{"formula": "Rb2K2SnBi2", "sg": "R-3m", "xc": "DFT-r2SCAN", "D(E) averaged from about 0.2 eV below to about 0.2 eV above EF [states/eV per atom]": 1.068}
{"formula": "AuIn2AsS2", "sg": "I-4m2", "xc": "PET-MAD-S 1.6+D3(BJ) (machine-learned potential)", "formation energy from the elements [eV per atom]": -0.38}
{"formula": "Ti3N", "sg": "P6322", "xc": "RPA@r2SCAN", "formation energy from the elements [eV per atom]": -0.98}
{"formula": "Cs2Zn2SbP", "sg": "Pmmn", "xc": "DFT-r2SCAN", "V/N [A^3/atom]": 32.4}
{"formula": "Rb2CdGeSe4", "sg": "I-4", "case": "+1.5% shear strain between [100] and [001]", "xc": "DFT-HSE06", "calculated VBM–CBM gap [eV]": 2.50}
{"formula": "Cu5Ge", "sg": "R32", "case": "+0.75% uniaxial strain along [11-20]", "xc": "PET-OMat-S (machine-learned potential)", "E_strain [meV atom⁻¹]": 0.167, "uniaxial normal stress (compression negative) [GPa]": 0.623}
{"formula": "cubic perovskite lead hafnate", "xc": "DFT-r2SCAN", "formation energy from the elements [eV per atom]": -2.83}
{"formula": "V2CrIr9", "sg": "P4/mmm", "xc": "DFT-PBEsol", "C13 [GPa]": 232.2, "C33 [GPa]": 588.8, "C44 [GPa]": 288.1, "largest atomic spin magnetic moment [μB]": 1.510, "Hill-averaged Poisson ratio": 0.224, "vL (polycrystal) [km/s]": 5.902}
{"formula": "GdYIn2Al4", "sg": "P4/mmm", "xc": "DFT-PBEsol", "unit-cell parameter a [Å]": 4.378, "lattice constant c [Å]": 8.574, "density [g/cc]": 5.899, "average nearest-neighbor distance [Å]": 3.063}
{"formula": "Mo2V2STe7", "sg": "P3m1", "case": "+1% uniaxial strain along [0001], other dimensions held", "xc": "rev-vdW-DF2", "D(E) averaged from about 0.4 eV below to about 0.4 eV above EF [states/eV per atom]": 0.496, "spin polarization near the Fermi level [%]": -9.23, "largest atomic spin magnetic moment [μB]": 0.819, "E_strain [meV atom⁻¹]": 0.248, "uniaxial normal stress (compression negative) [GPa]": 0.376}
{"formula": "CrCdO6I", "sg": "P-31m", "xc": "DFT-PBEsol", "remark": "doubtful", "magnetic moment per atom [μB per atom]": 0.12}
{"formula": "MgSn2HgSe4", "sg": "Imma", "case": "Imma order with 62% unlike pairs", "xc": "DFT-HSE06", "remark": "doubtful: it includes the strain energy of another functional's geometry", "relative energy E_rel (reference: P2/m ordering) [meV atom⁻¹]": 13.93}
{"formula": "Cs3O4F", "sg": "I4/mmm", "case": "at 8 GPa", "xc": "DFT-PBEsol", "calculated VBM–CBM gap [eV]": 0.00}
{"formula": "Au4In", "sg": "I4/m", "xc": "PET-OMAD-S (machine-learned potential)", "bulk modulus B0 [GPa]": 132}
{"formula": "Ga6S2OSe6", "sg": "Imm2", "xc": "HLE16", "calculated lowest direct band-gap energy E_dir [eV]": 2.257}
{"formula": "Sr3Cu2O5", "sg": "Immm", "xc": "PBEsol+DMFT", "remark": "doubtful: the run may have ended in a false, metastable or unconverged electronic or spin state", "maximum PM-phase persistent d-shell moment [μB]": 0.468, "largest instantaneous d-shell magnetic moment [μB]": 0.846, "mass enhancement m*/m": 4.092}
{"formula": "CsMnC3N3", "sg": "Fm-3m", "case": "-2.25% uniaxial strain along [111]", "xc": "DFT-r2SCAN", "D(E) averaged from about 0.4 eV below to about 0.4 eV above EF [states/eV per atom]": 0.211, "spin polarization near the Fermi level [%]": -100, "largest atomic spin magnetic moment [μB]": 1.488}
{"formula": "CaPbSn4", "sg": "Immm", "xc": "DFT-r2SCAN", "density [g/cc]": 7.163, "average nearest-neighbor distance [Å]": 3.155, "unit-cell parameter a [Å]": 5.297, "length of lattice vector b [Å]": 6.554, "lattice constant c [Å]": 9.645, "average of the 10 shortest interatomic distances from the Pb site [Å]": 3.427}
{"formula": "rhodium", "sg": "Fm-3m", "case": "-2% biaxial strain in the (110) plane", "xc": "AM05", "D(E) averaged from about 0.2 eV below to about 0.2 eV above EF [states/eV per atom]": 1.228, "mean carrier speed at the Fermi energy [10⁵ m/s]": 6.358, "E_strain [meV atom⁻¹]": 23.03, "direction-averaged in-plane stress σip (positive for tension) [GPa]": -13.73}
{"formula": "Zr2PdLi3Al2", "sg": "P3m1", "case": "on the lattice of Zr2PdCu3Al2", "xc": "DFT-HSE06", "calculated VBM–CBM gap [eV]": 0.00}
{"formula": "Mg4Ag2Au4InPb", "sg": "P2/m", "xc": "PET-OMat-S (machine-learned potential)", "bulk modulus B0 [GPa]": 64}
{"formula": "Y3ScO6", "sg": "R3", "case": "+1.6% uniaxial strain along [0001]", "xc": "DFT-HSE06", "remark": "doubtful", "hole effective mass (harmonic mean over directions) [m0]": 2.347}
{"formula": "vacancy-ordered double perovskite cesium hexabromostannate", "sg": "Fm-3m", "xc": "DFT-r2SCAN", "remark": "without LO-TO splitting", "ω_max(Γ) [cm⁻¹]": 207, "expt.": "highest zone-centre phonon 222 cm⁻¹ (298 K, nu3 (t1u) mode)"}
{"formula": "MnBr2", "sg": "P4/nbm", "xc": "optB88-vdW", "magnetic moment per atom [μB per atom]": 0.00}
{"formula": "Mo4SSe6Te", "sg": "Cm", "xc": "HSE06+D3(BJ)", "calculated lowest direct band-gap energy E_dir [eV]": 1.417}
{"formula": "HfMgTi2Sb2", "sg": "I4mm", "case": "on the lattice of HfMgTi2Bi2", "xc": "DFT-r2SCAN", "Hill shear modulus [GPa]": 35.04, "VRH Young's modulus [GPa]": 89.56, "C11 [GPa]": 101.4, "C12 [GPa]": 46.66, "C13 [GPa]": 43.63, "C33 [GPa]": 138.8}
{"formula": "Ni3In2Sn3", "sg": "R-3m", "xc": "r2SCAN+rVV10", "calculated VBM–CBM gap [eV]": 0.00}
{"formula": "Sr2PtIn3Ga4", "sg": "P-4m2", "xc": "DFT-HSE06", "remark": "doubtful", "D(E) averaged from about 0.2 eV below to about 0.2 eV above EF [states/eV per atom]": 0.289}
{"formula": "MgCu2SiSe4", "sg": "Pmn21", "case": "+1.5% biaxial strain in the (010) plane", "xc": "DFT-r2SCAN", "hole effective mass (harmonic mean over directions) [m0]": 0.514, "E_strain [meV atom⁻¹]": 3.219, "direction-averaged in-plane stress σip (positive for tension) [GPa]": 1.644}
{"formula": "CBrN", "sg": "P4/nmm", "case": "at 0.5 GPa", "xc": "PET-OMAD-S+D3(BJ) (machine-learned potential)", "remark": "without LO-TO splitting", "ω_max(Γ) [cm⁻¹]": 2208, "expt.": "CBrN (Pmmn) at ambient pressure: highest zone-centre phonon 2190 cm⁻¹ (polycrystal, 78 K, Raman)"}
{"formula": "AgAu5In4Sb4", "sg": "P-1", "case": "+1.5% biaxial strain in the (100) plane, other dimensions held", "xc": "mBEEF", "D(E) averaged from about 0.4 eV below to about 0.4 eV above EF [states/eV per atom]": 0.385}
{"formula": "KSnP", "sg": "P6_3mc", "xc": "rSCAN", "hole effective mass (harmonic mean over directions) [m0]": 0.446}